First-principles data

We ran HSE06 on Ba$_{3}$Ga$_{4}$O$_{9}$ [P$\bar{1}$, #2] and found that its calculated least direct gap is 4.76 eV, its calculated band gap with spin-orbit coupling is 4.69 eV, its density is 5.15 g/cm³ and its energy above competing phases is -30 meV/atom.

When Mo3Co2Cu3 [P2/m] is calculated with r²SCAN, the volume is 13 Å³/atom.

We ran r²SCAN on D023 Al$_{3}$Ti(116) surface and found that its work function is 4.3 eV.

When B2 TiOs [Pm-3m] is calculated with r²SCAN, the volume is 15 Å³/atom. When it is measured, the volume is 14.61 Å³/atom (diffraction).

When Ba$_{3}$Ga$_{10}$Ni$_{17}$ [R$\bar{3}$m, #166] is calculated with r²SCAN, the shear modulus is 33 GPa and the Young's modulus is 89 GPa.

When InAlSi2Se4S2 [C2] is calculated with r2SCAN+rVV10, the volume is 23 Å³/atom.

When BeCdSSe [Cc, #9] is calculated with r2SCAN+rVV10, the shear modulus is 32 GPa and the Young's modulus is 83 GPa.

When O$_{32}$PtTi$_{15}$ [Fmmm, #69] is calculated with r²SCAN, the formation energy is -3.1 eV/atom.

When Al$_{2}$Te$_{3}$ [P2$_{1}$/c, #14] is calculated with G0W0 from r2SCAN (with r2SCAN's spin-orbit coupling added), the calculated least direct gap by G0W0 with spin-orbit coupling is 3.14 eV and the calculated excess of the least direct gap over the band gap by G0W0 with spin-orbit coupling is 0.29 eV.

We ran r2SCAN+U on β-BiFeO$_{3}$(010) surface and found that its surface energy is 0.9 J/m2.

We ran r²SCAN on the (01-15) surface of SiC [R-3m] and found that its surface energy is 3.2 J/m2. Experiment gives SiC (phase not stated) a mean surface energy of 2.8 J/m² (ceramic).

We ran r2SCAN+D4 on YCuTe2 [P-3m1] and found that its calculated band gap is 1.1 eV. Experiment gives YCuTe2 (low-temperature trigonal, P-3m1) a band gap of 0.6 eV (ceramic).

When AgF$_{7}$Hf(001) surface [P2$_{1}$, #4] is calculated with HSE06, as a correction to r2SCAN+rVV10 (remark: a learned potential puts a cut that couldn't be used 0.06 J/m² lower), the ionisation energy by HSE06 is 10.93 eV and the electron affinity by HSE06 at the most stable face is 8.54 eV.

When LiLaO(O2) [P21/c] is calculated with r²SCAN, the bulk modulus is 80 GPa.

When ORuZr$_{6}$ [P$\bar{1}$, #2] is calculated with r²SCAN, the shear modulus is 65 GPa and the Young's modulus is 167 GPa.

When tetragonal ZnPd5I [P4/mmm, No. 123] is calculated with PBEsol, the bulk modulus is 128 GPa.

When CaY3CuAu3Si4 [P63/mmc] is calculated with PBEsol, the net magnetic moment is 0.0 μB/atom.

We ran r2SCAN+rVV10 on cubic Ga6InNi8Hf [Pm-3m, No. 221] and found that its calculated band gap is 0.0 eV.

When B$_{3}$Ga$_{2}$O$_{9}$Tl(10$\bar{1}$4) surface [P$\bar{6}$2c, #190] is calculated with band alignment in G0W0 (on r2SCAN's bands), the ionisation energy by G0W0 is 9.32 eV and the electron affinity by G0W0 at the most stable face is 4.93 eV.

We ran r²SCAN on CmN [Fm-3m] and found that its lead of parallel spins over the best other order is 15 meV per magnetic atom.

When InO$_{6}$TaTi [P312, #149] is calculated with r²SCAN, the bulk modulus is 185 GPa.

When Ag$_{8}$F$_{48}$Mn$_{7}$Po [P1, #1] is calculated with r2SCAN+U, the net magnetic moment is 0.0 μB/atom.

When MgNiP$_{2}$S$_{6}$(001) surface [P2$_{1}$, #4] is calculated with r2SCAN+rVV10, the surface energy is 0.6 J/m2.

When B$_{2}$BaBiKO$_{6}$ [C2/m, #12] is calculated with r2SCAN+rVV10, the net magnetic moment is 0.0 μB/atom.

When ordered Mg$_{0.5}$Zn$_{0.5}$O [Pna2$_{1}$, #33] is calculated with HSE06, the calculated least direct gap is 3.87 eV, the density is 4.26 g/cm³ and the energy above competing phases is 40 meV/atom. In experiments on Mg0.5Zn0.5O (alloy, P63mc), the band gap is 4.5 eV (film).

When Ge$_{2}$Rh$_{3}$Sc [Imma, #74] is calculated with r²SCAN, the bulk modulus is 147 GPa.

When the (010) surface of GdAuO3 [Pbcm] is calculated with r²SCAN, the surface energy is 1.0 J/m2.

When the point defect $\mathrm{He_{i}}$ in C$_{4}$Sc$_{2}$Ta$_{2}$Zr [R$\bar{3}$m, #166] is calculated with r²SCAN, the binding energy of one added He atom is -1.83 eV, the volume that one added He atom takes up is 4.7 Å³ and the change of the cell's net moment with one He atom added is 0.00 μB.

We ran r²SCAN on BaCs$_{2}$Hf$_{2}$O$_{6}$ [I4/mmm, #139] and found that its mean surface energy of the equilibrium shape is 0.23 J/m², its share of the equilibrium shape on its main form of face is 76 %, its flatness of the equilibrium shape is 5.8, its elongation of the equilibrium shape is 1, its sphericity of the equilibrium shape is 0.57 and its formation energy of a 5 nm particle is -2.969 eV per atom.

When Mg3Pt17Ga4 [P422] is calculated with r²SCAN, the net magnetic moment is 0.0 μB/atom.

When Ba$_{2}$O$_{6}$TaZn [Fm$\bar{3}$m, #225] is calculated with r²SCAN, the formation energy is -2.7 eV/atom.

We ran HSE06+D3 on SeSn [Pnma, #62] and found that its calculated least direct gap is 0.74 eV, its calculated band gap with spin-orbit coupling is 0.19 eV, its density is 6.53 g/cm³ and its energy above competing phases is -117 meV/atom. As measured, it has a smallest direct gap of 1.07 eV (orthorhombic (GeS-type, Pnma), single crystal, 20 K, photoreflectance), a band gap of 0.9 eV (Pnma, indirect) and a density of 6.18 g/cm³ (orthorhombic).